Calculated properties

## B7 Na3 O12 (P1̄)
r2SCAN meta-GGA results
optical dielectric constant: 2.32
minimum optical vibrational frequency: 78 cm-1
highest Γ-point phonon frequency including LO–TO splitting: 1525 cm-1
1/ε∞ − 1/ε_0: 0.232

## F1 O2 Ta1 (P4/mmm)
r2SCAN meta-GGA results
optical dielectric constant: 4.18
lowest zone-center optical phonon frequency: -158 cm-1
highest Γ-point phonon frequency including LO–TO splitting: 936 cm-1

## Bi2 Se3 (C2/m)
r2SCAN meta-GGA results
optical dielectric constant: 17.34
measured: Bi2 Se3 (R-3m): electronic permittivity 25.6 (in the basal plane, infrared reflectivity)

## B1 O3 Sb1 (P2₁/c)
r2SCAN meta-GGA results
optical dielectric constant: 3.49
lowest zone-center optical phonon frequency: 42 cm-1
highest Γ-point phonon frequency including LO–TO splitting: 1472 cm-1
average frequency ω_avg of the polar lattice vibrations: 82 cm-1

## C4 N3 Na1 (P6₃22)
r2SCAN meta-GGA results
optical dielectric constant: 2.52
lowest zone-center optical phonon frequency: 46 cm-1
highest Γ-point phonon frequency including LO–TO splitting: 2284 cm-1

## Na2GaAlSi2O8 (P-4)
r2SCAN meta-GGA results
optical dielectric constant: 2.39
lowest zone-center optical phonon frequency: 72 cm-1
highest Γ-point phonon frequency including LO–TO splitting: 1069 cm-1
average frequency ω_avg of the polar lattice vibrations: 217 cm-1

## Sr3MgNb2O9 (P-3m1)
r2SCAN meta-GGA results
optical dielectric constant: 4.25
lowest zone-center optical phonon frequency: -40 cm-1
highest Γ-point phonon frequency including LO–TO splitting: 856 cm-1

## Br2 S1 Sn2 (P3̄m1)
r2SCAN meta-GGA results
optical dielectric constant: 7.99

## C2 Cl1 N2 S2 Sc1 (C2/m)
r2SCAN meta-GGA results
optical dielectric constant: 3.67

## LiSbO3 (R3c)
r2SCAN meta-GGA results
optical dielectric constant: 3.92
lowest zone-center optical phonon frequency: 213 cm-1
highest Γ-point phonon frequency including LO–TO splitting: 826 cm-1
average frequency ω_avg of the polar lattice vibrations: 265 cm-1

## AgAuS (C2/m)
r2SCAN meta-GGA results
optical dielectric constant: 9.11
lowest zone-center optical phonon frequency: 6 cm-1
highest Γ-point phonon frequency including LO–TO splitting: 376 cm-1

## KNa5Te2F2 (P4/mmm)
r2SCAN meta-GGA results
optical dielectric constant: 3.66
minimum optical vibrational frequency: 53 cm-1
highest Γ-point phonon frequency including LO–TO splitting: 339 cm-1
vibrational frequency of sodium moving in phase with its own copies: 158 cm-1

## Al(SCN)S (P21/m)
DFT-LDA results
optical dielectric constant: 5.06
lowest zone-center optical phonon frequency: 56 cm-1
highest Γ-point phonon frequency including LO–TO splitting: 2209 cm-1
total width of the hyperbolic bands: 251 cm-1
lowest IR-active phonon frequency: 56 cm-1

## rutile TiO₂ (P4₂/mnm)
r2SCAN meta-GGA results
optical dielectric constant: 7.00
minimum optical vibrational frequency: 75 cm-1
highest Γ-point phonon frequency including LO–TO splitting: 811 cm-1
largest principal refractive index: 2.80
largest principal Born effective charge of Ti: 7.48 e
measured: electronic permittivity 6.34 (average over crystal directions)

## Al1 La2 N1 O3 (I4mm)
r2SCAN meta-GGA results
optical dielectric constant: 5.42
lowest zone-center optical phonon frequency: 110 cm-1
highest Γ-point phonon frequency including LO–TO splitting: 686 cm-1

## Br3 Li5 O1 (Immm)
r2SCAN meta-GGA results
optical dielectric constant: 3.20
lowest zone-center optical phonon frequency: 45 cm-1
highest Γ-point phonon frequency including LO–TO splitting: 588 cm-1
average frequency ω_avg of the polar lattice vibrations: 72 cm-1